Calculated properties

Within PET-OMat-S (machine-learned potential), Rb₂ScAgBr₆ [No. 225] (+1.5% biaxial strain in the (111) plane) is found to have a volume of 34.3 Å³/atom. Within DFT-PBEsol, Sr₂Pd₂In [No. 15] is found to have a volume of 24.8 Å³/atom. In experiments on it, the volume is 25.54 Å³/atom (diffraction). SnSiC₂ [No. 187] was studied in DFT (LDA), where its volume equals 16.2 Å³/atom. cubic titanium hydride (+1.2% uniaxial strain along [111]) was studied in PET-MAD-S 1.6 (machine-learned potential), where its volume equals 7.3 Å³/atom. In experiments on unstrained TiH2 (Fm-3m), the volume is 7.42 Å³/atom (diffraction).